First-principles data

Within rVV10, Bi4SnS7 in P-3m1, No. 164 (remark: without LO-TO splitting) is found to have a highest-frequency Γ mode without LO–TO splitting of 249 cm⁻¹. alpha-Al4SiC4 was studied in HSE06 (remark: without LO-TO splitting), where its highest-frequency Γ mode without LO–TO splitting equals 928 cm⁻¹. BaLaKF6 in P-6, No. 174 (on the lattice of KLaPbF6) was studied in HSE06 (remark: without LO-TO splitting), where its highest-frequency Γ mode without LO–TO splitting equals 405 cm⁻¹. Within PET-MAD-S 1.6+D3(BJ) (machine-learned potential), AuCs3Br2 in I4/mmm, No. 139 (remark: without LO-TO splitting) is found to have a highest-frequency Γ mode without LO–TO splitting of 82 cm⁻¹. Ta2NbHfGe2 in Cmcm, No. 63 (at 5 GPa) was studied in PBEsol (remark: without LO-TO splitting), where its highest-frequency Γ mode without LO–TO splitting equals 283 cm⁻¹. Within r²SCAN, tricalcium tungstate in C2/m, No. 12 (+1.5% uniaxial strain along [100]) (remark: without LO-TO splitting) is found to have a highest-frequency Γ mode without LO–TO splitting of 820 cm⁻¹. In experiments on unstrained Ca3WO6 (P21/c), the highest zone-centre phonon is 811 cm⁻¹ (powder, Raman). Al3In2As3P2 in Imm2, No. 44 was studied in PBEsol (remark: without LO-TO splitting), where its highest-frequency Γ mode without LO–TO splitting equals 409 cm⁻¹. Within PBEsol, MgSc3Co2 in P4/mmm (remark: doubtful; without LO-TO splitting) is found to have a highest-frequency Γ mode without LO–TO splitting of 305 cm⁻¹. CdPb3S2Se2 in R-3m, No. 166 was studied in PBEsol (remark: without LO-TO splitting), where its highest-frequency Γ mode without LO–TO splitting equals 231 cm⁻¹. LaPtGe2Sn in I4mm, No. 107 was studied in PET-OMat-S (machine-learned potential) (remark: without LO-TO splitting), where its highest-frequency Γ mode without LO–TO splitting equals 207 cm⁻¹. Al2GaAs3 in P3m1, No. 156 (-1% biaxial strain in the (10-10) plane) was studied in r²SCAN (remark: without LO-TO splitting), where its highest-frequency Γ mode without LO–TO splitting equals 384 cm⁻¹. Within PET-OMAD-S (machine-learned potential), PbAlRe in P4/nmm, No. 129 (remark: without LO-TO splitting) is found to have a highest-frequency Γ mode without LO–TO splitting of 362 cm⁻¹. Within PBEsol, lithium niobate in P-1, No. 2 (remark: without LO-TO splitting) is found to have a highest-frequency Γ mode without LO–TO splitting of 770 cm⁻¹. When LiNbO3 (R-3) is measured, the highest zone-centre phonon is 738 cm⁻¹ (powder, Raman scattering). Within PBEsol, Ru2SrO6 in P-31m, No. 162 (-0.8% biaxial strain in the (10-10) plane) (remark: without LO-TO splitting) is found to have a highest-frequency Γ mode without LO–TO splitting of 656 cm⁻¹. Measurements on unstrained Ru2SrO6 (layered hexagonal, Ru honeycomb, P-31m) find a highest zone-centre phonon of 632.5 cm⁻¹ (powder, 300 K, polarized Raman). AgV in P4/nmm, No. 129 was studied in HSE06 (remark: without LO-TO splitting), where its highest-frequency Γ mode without LO–TO splitting equals 326 cm⁻¹. Within PBEsol, CsPSSe2 in Immm, No. 71 (+1.6% uniaxial strain along [100]) (remark: without LO-TO splitting) is found to have a highest-frequency Γ mode without LO–TO splitting of 508 cm⁻¹. chalcopyrite zinc silicon phosphide in I-42d, No. 122 (-3% uniaxial strain along [110]) was studied in r2SCAN+D3(BJ)-ATM (remark: without LO-TO splitting), where its highest-frequency Γ mode without LO–TO splitting equals 505 cm⁻¹. When unstrained ZnSiP2 (I-42d) is measured, the highest zone-centre phonon is 494 cm⁻¹ (optical phonon spectroscopy). Al6P2As3Sb in P3m1 was studied in PET-MAD-S 1.6 (machine-learned potential) (remark: without LO-TO splitting), where its highest-frequency Γ mode without LO–TO splitting equals 448 cm⁻¹. Within r²SCAN, Ag2SiS3 in Cc, No. 9 (-1% uniaxial strain along [010]) (remark: without LO-TO splitting) is found to have a highest-frequency Γ mode without LO–TO splitting of 577 cm⁻¹. chalcopyrite cadmium germanium arsenide in I-42d, No. 122 was studied in SevenNet-0 (machine-learned potential) (remark: without LO-TO splitting), where its highest-frequency Γ mode without LO–TO splitting equals 225 cm⁻¹. Measurements on it find a highest zone-centre phonon of 273.7 cm⁻¹ (room-temperature micro-Raman). Al2CdBaSi in Imm2, No. 44 was studied in PET-MAD-S 1.6 (machine-learned potential) (remark: without LO-TO splitting), where its highest-frequency Γ mode without LO–TO splitting equals 331 cm⁻¹. Within HSE06+D3(BJ), BiLuO2I2 in P4mm, No. 99 (remark: without LO-TO splitting) is found to have a highest-frequency Γ mode without LO–TO splitting of 498 cm⁻¹. SnNi in P63/mmc, No. 194 (on the lattice of IrSn) was studied in optB88-vdW (remark: without LO-TO splitting), where its highest-frequency Γ mode without LO–TO splitting equals 154 cm⁻¹. Al2MoTi in Imm2, No. 44 was studied in MACE-MPA-0 (machine-learned potential) (remark: without LO-TO splitting), where its highest-frequency Γ mode without LO–TO splitting equals 280 cm⁻¹. Within r²SCAN, LiLa2NbO6 in P21/c (+1% biaxial strain in the (001) plane, other dimensions held) (remark: without LO-TO splitting) is found to have a highest-frequency Γ mode without LO–TO splitting of 706 cm⁻¹. Within r²SCAN, GaIrS in Pmn21, No. 31 (remark: without LO-TO splitting) is found to have a highest-frequency Γ mode without LO–TO splitting of 419 cm⁻¹. Within PET-MAD-S 1.6 (machine-learned potential), titanium disulfide in P42/mnm, No. 136 (at 4 GPa) (remark: without LO-TO splitting) is found to have a highest-frequency Γ mode without LO–TO splitting of 424 cm⁻¹. InAlSb2 in R3m (+1.6% uniaxial strain along [11-20]) was studied in PET-OMAD-S (machine-learned potential) (remark: without LO-TO splitting), where its highest-frequency Γ mode without LO–TO splitting equals 308 cm⁻¹. Within MACE-MPA-0 (machine-learned potential), Al2In3P2As3 in Imm2, No. 44 (remark: without LO-TO splitting) is found to have a highest-frequency Γ mode without LO–TO splitting of 373 cm⁻¹. Within r²SCAN, SnCdAg2STe3 in Cm, No. 8 (-3% uniaxial strain along [010]) (remark: without LO-TO splitting) is found to have a highest-frequency Γ mode without LO–TO splitting of 295 cm⁻¹. Within PET-MAD-S 1.6 (machine-learned potential), In4NP2As in R3m, No. 160 (at 4 GPa) (remark: without LO-TO splitting) is found to have a highest-frequency Γ mode without LO–TO splitting of 540 cm⁻¹. Si4C3Ge in I-42m (at 7.5 GPa) was studied in PBEsol (remark: without LO-TO splitting), where its highest-frequency Γ mode without LO–TO splitting equals 787 cm⁻¹.